First-principles data

Y2CoPtB (P4/mmm), -1.5% biaxial strain in the (110) plane by r2SCAN → volume 18 Å³ per atom
AlClI2 (P1, No. 1) by HSE06+D3(BJ) → volume 30 Å³ per atom
Cu2ZrNb (P4mm, No. 99) by HSE06 → volume 16 Å³ per atom
CaGe2Al2 (P4/nmm, No. 129) by PBEsol → volume 21 Å³ per atom [experiment: CaGe2Al2 (P-3m1): volume = 21.68 Å³/atom (293 K, diffraction)]
Bi3Al3Cd2ZnS3 (Cm, No. 8) by SevenNet-0 (machine-learned potential) → volume 29 Å³ per atom
ordered Si0.4Ge0.6 (C2/m, No. 12) by r2SCAN → volume 22 Å³ per atom
sulfur dioxide (Aea2, No. 41) by BEEF-vdW → volume 21 Å³ per atom [experiment: volume = 18.45 Å³/atom (143 K, diffraction)]
V4CrFe (P4/mmm), +1% biaxial strain in the (001) plane by LDA → volume 12 Å³ per atom
NiScLiSi (F-43m, No. 216), ε_biax = +1.2% in the (001) plane by Hartree-Fock → volume 14 Å³ per atom
Cd3MgBa2Ge4 (C222, No. 21) by r2SCAN → volume 25 Å³ per atom
LaPt2Zn2 (Fmmm) by HSE06 → volume 20 Å³ per atom
TiSi2-type titanium digermanide, ε_biax = +1% in the (001) plane by HSE06 → volume 16 Å³ per atom [experiment: unstrained TiGe2 (Fddd): volume = 15.97 Å³/atom (diffraction)]
ZrHfS3Te (P3m1, No. 156) by r²SCAN+rVV10 → volume 25 Å³ per atom
Al2C (P63/mmc, No. 194) by SCAN+rVV10 → volume 13 Å³ per atom
AlGa5N6 (Cmmm, No. 65), ε_biax = +1% in the (001) plane by r2SCAN → volume 9 Å³ per atom
NiCoIr2Ge8 (I4/mmm, No. 139) by PBEsol → volume 16 Å³ per atom